compound	space group	case	lab value	functional	remark	result
orthorhombic Sr2Au5Zn5	Cmmm	-	-	Meep, on r2SCAN	-	extinction ratio of the wire-grid polariser at a wavelength of 248 nm 15.6 dB; TM transmittance of the wire-grid polarizer at 248 nm 40 %
Zr2TiO6	Pbcn	-	-	DFT-r2SCAN	without LO-TO splitting	top zone-centre optical mode 847 cm^-1
tetragonal Ta4BeAl	P4/mcc	-	-	DFT-r2SCAN	-	calculated density 13.22 g cm⁻³; signed distance to the hull of all other phases (positive above) 1 meV/atom; atomization energy per atom 6.78 eV/atom; DOS at EF 0.471 per eV per atom
rhombohedral Bi6MoO12(11-20) surface	R-3	-	-	DFT-r2SCAN	-	γ_surf 0.3 J m⁻²
orthorhombic KCaV2F9	C222_1	-	-	r2SCAN+U	-	lowest zone-center optical phonon frequency 30 cm^-1
monoclinic BaBi2O4	C2/m	-	-	DFT-r2SCAN	-	calculated density 6.82 g cm⁻³; signed distance to the hull of all other phases (positive above) -28 meV/atom; atomization energy per atom 4.37 eV/atom
CaFeO2	P-421m	-	-	Boltzmann equation in r2SCAN+U	without scattering by spins	lattice thermal conductivity anisotropy κ_max/κ_min at 300 K (r2SCAN+U, BTE) 1.61; lowest directional κL at 300 K (r2SCAN+U, phonon BTE) 6.17 W/(m·K); average lattice thermal conductivity at 300 K (r2SCAN+U) 8.68 W/(m·K)
monoclinic Ag2CuCoO4	P2/m	NSP calculation	-	DFT-r2SCAN	-	ΔEf -0.7 eV/atom
orthorhombic La2Hg3Sn3	Pmmm	-	-	DFT-r2SCAN	-	ΔEf -0.5 eV/atom
pyrophanite (manganese titanate)	R-3	-	highest zone-centre phonon 684 cm⁻¹ (ilmenite, ceramic, 300 K, Raman spectroscopy)	r2SCAN+U	without LO-TO splitting	top zone-centre optical mode 676 cm^-1
α-lithium iodate	-	temperature: 300	thermal conductivity 1.27 W/(m K) (in the basal plane, 298 K)	DFT-HSE06	-	largest principal value of the lattice thermal conductivity tensor at 300 K (HSE06, phonon BTE) 1.81 W/(m·K); mean phonon thermal conductivity κph at 300 K for isotopically pure material (Boltzmann transport, HSE06) 1.77 W/(m·K); proportion of heat-carrying phonon scattering due to 4-phonon interactions at 300 K (Peierls-Boltzmann equation, HSE06 hybrid functional) 14.9 %; Λ50 at 300 K (phonon BTE, HSE06) 4.3 nm; phonon thermal conductivity along a at 300 K from the BTE with HSE06 force constants 1.75 W/(m·K); κL along b at 300 K (BTE, HSE06) 1.75 W/(m·K)
hexagonal GdCdSn	P6_3/mmc	-	-	Meep, on r2SCAN	-	extinction ratio of the wire-grid polariser at a wavelength of 365 nm 31.8 dB; TM transmittance of the wire-grid polarizer at 365 nm 65 %
rhombohedral Si8Te7S	R3m	-	-	DFT-HSE06	-	computed energy band gap 0.2 eV
tetragonal Zr3Ir	I-42m	-	-	DFT-r2SCAN	-	bulk modulus K 127 GPa
orthorhombic LaPdCd2	Cmcm	-	-	optB86b-vdW	-	magnetization M 0.0 μ_B/atom
AuSi	Cmcm	-	-	DFT-r2SCAN	-	calculated density 8.49 g cm⁻³; signed distance to the hull of all other phases (positive above) 1 meV/atom; atomization energy per atom 4.06 eV/atom; DOS at EF 0.04 per eV per atom
monoclinic Al2Ge2O7	C2/c	temperature: 300	-	DFT-HSE06	-	largest principal value of the lattice thermal conductivity tensor at 300 K (HSE06, phonon BTE) 13.33 W/(m·K); mean phonon thermal conductivity κph at 300 K for isotopically pure material (Boltzmann transport, HSE06) 13.07 W/(m·K); proportion of heat-carrying phonon scattering due to 4-phonon interactions at 300 K (Peierls-Boltzmann equation, HSE06 hybrid functional) 8.4 %; Λ50 at 300 K (phonon BTE, HSE06) 115.7 nm; phonon thermal conductivity along a at 300 K from the BTE with HSE06 force constants 12.95 W/(m·K); κL along b at 300 K (BTE, HSE06) 13.14 W/(m·K)
hexagonal Y3PtAl3Ge2	P-62m	-	-	DFT-r2SCAN	-	ΔEf -1.0 eV/atom
tetragonal Zr3Al2O	P4/mbm	-	-	DFT-r2SCAN	-	bulk modulus K 123 GPa
rhombohedral ZrTaC2	R-3m	-	-	Eliashberg theory (on r2SCAN's linear response, with PBEsol's spin-orbit correction)	-	ξ0 (clean limit, r2SCAN + any SOC correction) 158 nm; λ × mean-squared phonon energy from r2SCAN (SOC correction included, if any) 1246 meV²; ωln 30.0 meV
Y2MgTe4	Fd-3m	-	-	DFT-r2SCAN	-	calculated density 4.80 g cm⁻³; signed distance to the hull of all other phases (positive above) 10 meV/atom; atomization energy per atom 4.23 eV/atom
cubic Zr3InN	Pm-3m	-	-	DFT-r2SCAN	-	cell volume per atom 18 Å^3/atom
tetragonal ZnIn2SnP4	I-42m	temperature: 300	-	Boltzmann equation in the hybrid HSE06	-	mean phonon thermal conductivity at 300 K from Boltzmann transport with the HSE06 hybrid functional 39.53 W/(m·K); LTC in the most thermally resistive direction at 300 K from the phonon Boltzmann equation at the HSE06 level 39.44 W/(m·K); max-to-min anisotropy ratio of the phonon thermal conductivity at 300 K from HSE06 BTE calculations 1.01; HSE06 mean relative line width of the phonon modes at 300 K from the Peierls-Boltzmann equation 0.32 %; wave-like tunneling fraction of κL at 300 K from the Boltzmann transport equation with HSE06 0.17 %
tetragonal BaAg2As2	I4/mmm	-	-	r2SCAN, with independent particles	-	film extinction coefficient at 193 nm 1.78; film refractive index at 193 nm 1.43